At the r2SCAN level, palladium dioxide (Pa-3, no. 205) shows a cell volume per atom of 11.1 Å3/atom.
According to HSE06, PdSb2 (Pnnm) has a cell volume per atom of 23.5 Å3/atom. Experiment gives PdSb2 (Pa-3) a volume of 22.45 Å³/atom (diffraction).
At the r2SCAN-L level, ordered MgSn₀.₅Ge₀.₅O₃ (C2/m, no. 12) shows a cell volume per atom of 10.1 Å3/atom.
At the PBEsol level, niobium arsenide (I4₁md, no. 109) shows a cell volume per atom of 17.1 Å3/atom. In the lab, NbAs (I41md) shows a volume of 17.39 Å³/atom (diffraction).
At the BEEF-vdW level, tetragonal YNbO4 (I41/a) shows a cell volume per atom of 12.8 Å3/atom. Experimentally, YNbO4 (C2/c) has a volume of 12.22 Å³/atom (diffraction).
At the r2SCAN+rVV10 level, As2 Mg6 N1 P1 (Fm-3m, no. 225) shows a cell volume per atom of 17.9 Å3/atom.
At the LDA level, As1 Nb1 P2 Ta2 (Amm2, no. 38) (-2% uniaxial strain along [001]) shows a cell volume per atom of 15.6 Å3/atom.
According to WC, KTO (Amm2, no. 38) has a cell volume per atom of 12.7 Å3/atom. In experiments on KTaO3 (Pm-3m), the volume is 12.69 Å³/atom (298 K, diffraction).
According to PBEsol, Au1 Ga1 Mg2 Pt1 (C2/c, no. 15) has a cell volume per atom of 18.0 Å3/atom.
According to r2SCAN+SOC, Mo1 N1 W1 (Imma, no. 74) has a cell volume per atom of 12.1 Å3/atom.
According to LDA, magnesium hexafluorostannate (Fm-3m, no. 225) has a cell volume per atom of 14.8 Å3/atom.
At the r2SCAN level, ordered HgSe₀.₈Te₀.₂ (R3m, no. 160) (-1.2% uniaxial strain along [0001]) shows a cell volume per atom of 30.6 Å3/atom.
According to r2SCAN, ordered Cs₀.₅Rb₀.₅CaP (P4mm, no. 99) has a cell volume per atom of 34.1 Å3/atom.
According to optPBE-vdW, Cl2 Ga1 I1 (C2/m, no. 12) has a cell volume per atom of 35.3 Å3/atom.
According to SevenNet-0 (machine-learned potential), Pd2 V1 Zn1 (Cmmm, no. 65) has a cell volume per atom of 14.7 Å3/atom.
According to r2SCAN, chalcopyrite copper gallium selenide (I-42d, no. 122) (+1.6% uniaxial strain along [100]) has a cell volume per atom of 21.9 Å3/atom. Experimentally, unstrained CuGaSe2 (I-42d) has a volume of 21.76 Å³/atom (293 K, diffraction).